Simulation summary

crystal & space group & system & theory & remark & E_vac − E_CBM [eV] & expt. \\
\hline
AlBN2 & P3m1 & (11-20) surface, 4.3 Å film & PBE0@PBE & - & 2.31 & - \\
Se₂Sn₃Te₄ & - & free-standing 2D crystal & revPBE & - & 5.18 & - \\
wurtzite GaN & P63mc & (10-10) surface, 13.8 Å film & PBEsol & - & 4.13 & electron affinity = 4.06 eV ((10-10) face, scanning tunnelling spectroscopy in vacuum) \\
germanium-I & - & (001) facet, film thickness: 7.1 Å, termination: H & PBE+D3(BJ) & - & 3.45 & - \\
In₂SeTe & P6₃mc & free-standing 2D crystal, 2-layer stack & r2SCAN+D3(BJ) & doubtful & 4.13 & - \\
Al₃As₄Ga₂Sb & R3m & (112̄0) facet, 4.1 Å thick film & r2SCAN & - & 3.66 & - \\
Sc5InN6 & C2/m & (100) surface, 6.8 Å film & LDA & - & 3.09 & - \\
GeSi₃ & R3m & (112̄0) facet, film thickness: 3.9 Å, termination: H & PBE0@PBE & - & 2.28 & - \\
HfTiO4 & Pmc21 & (110) surface, 7.1 Å film & LDA+U & - & 3.91 & - \\
Cd4S3Se & P3m1 & (11-20) surface, 10.6 Å film & HSE06@PBE & - & 4.19 & - \\
Sb₂SeTe₂ & R3m & free-standing 2D crystal, 2-layer stack & HSEsol & doubtful & 4.09 & - \\
HfSSe & - & sheet & PBE & - & 4.94 & - \\
beta-HgS & F-43m & (110) surface, 16.6 Å film & HSE06 & - & 4.99 & - \\
LiScTe₂ & R3m & (112̄0) facet, 6.9 Å thick film & HSE06 & - & 3.76 & - \\
LaOS & Cmce & (110) facet, 10.7 Å thick film & PBEsol & - & 1.78 & - \\
InN₄Sc₃ & P4/mmm & (110) facet, 9.1 Å thick film & LDA & - & 3.14 & - \\
AsB₃BiSb & P3m1 & (112̄0) facet, 7.3 Å thick film & PBE & - & 4.38 & - \\
chalcopyrite magnesium silicon phosphide & I4̄2d & (110) facet, 8.1 Å thick film & PBEsol & - & 4.34 & - \\
AgCl₂Cu & P3m1 & (112̄0) facet, 5.9 Å thick film & PBE & - & 4.01 & - \\
As₄Ga₃In₃Sb₂ & Cm & (010) facet, 6.4 Å thick film & PBEsol0 & - & 4.08 & - \\
H₃Li₂Rb & P3̄m1 & (112̄0) facet, 8.3 Å thick film & HSE06 & doubtful: the cells may differ in a second way, such as a distortion that only some of them made, so their differences needn't come from the stated change & 0.82 & - \\
MoSe₄W & C2/m & free-standing 2D crystal, 2-layer stack & HSEsol & - & 3.80 & - \\
rock-salt AgCl & Fm-3m & (001) surface, 13.6 Å film & HSE06@PBE & - & 4.14 & AgCl (Fm-3m): electron affinity = 3 eV \\
brucite H2MgO2 & P-3m1 & sheet, 4 layers & TPSS & - & 0.83 & - \\